Calculated properties

- Ag3RbS2 [No. 12]: r2SCAN+rVV10 density 5.81 g/cm³, energy above competing phases 1 meV/atom, cohesive energy 3.24 eV/atom
- Zn3Co2Ca [No. 191]: r2SCAN largest atomic moment 1.59 μB, magnetisation 0.00 T, size of the spin polarisation at Fermi level 0.0 %, lead of parallel spins over the best other order -17 meV per magnetic atom
- MnP-type FeP [Pnma]: r2SCAN with spin-orbit coupling in second variation orbital moment of the most magnetic atom in r2SCAN 0.017 μB
- LaAgO2 [No. 166], species: O2: r2SCAN energy to give off O2 1.44 eV per molecule, mass that the first step gives off as O2 2.9 %
- Ca3Ac2Sn3 [P63/mcm]: r2SCAN+rVV10 formation energy -0.77 eV per atom
- Nd3HO4 [No. 51]: HSE06 (remark: 4f levels left out) computed least direct gap 3.52 eV
- PbRbSbF6 [No. 44]: HSE06 computed band gap 5.19 eV
- GaPt2I7 [No. 80], compare: mixture: RPBE band gap in RPBE 0.76 eV
- Al2Cu3FeTi2 [No. 224]: r2SCAN magnetic moment 0.00 μB per atom
- SrFeS2O8 [No. 2]: r2SCAN+U volume 12.8 Å³ per atom
- NbNi2Li5O8 [No. 3]: r2SCAN largest atomic moment 1.61 μB, magnetisation 0.00 T, lead of parallel spins over the best other order -4 meV per magnetic atom
- sodium iodate [No. 161]: r2SCAN+rVV10 volume 15.2 Å³ per atom; vs experiment: NaIO3 (Pna21): volume = 14.94 Å³/atom (diffraction)
- CuAgRbF5 [No. 15]: r2SCAN spin polarisation of a current along its best direction 99 %, largest altermagnetic splitting 0.36 eV, mean altermagnetic splitting 0.091 eV
- magnesium nitride chloride [No. 122]: HSE06 formation energy -1.13 eV per atom
- K9C4N11 [No. 2]: r2SCAN density 1.99 g/cm³, energy above competing phases 33 meV/atom, cohesive energy 4.28 eV/atom
- yttrium hexaboride [No. 221]: r2SCAN magnetic moment 0.00 μB per atom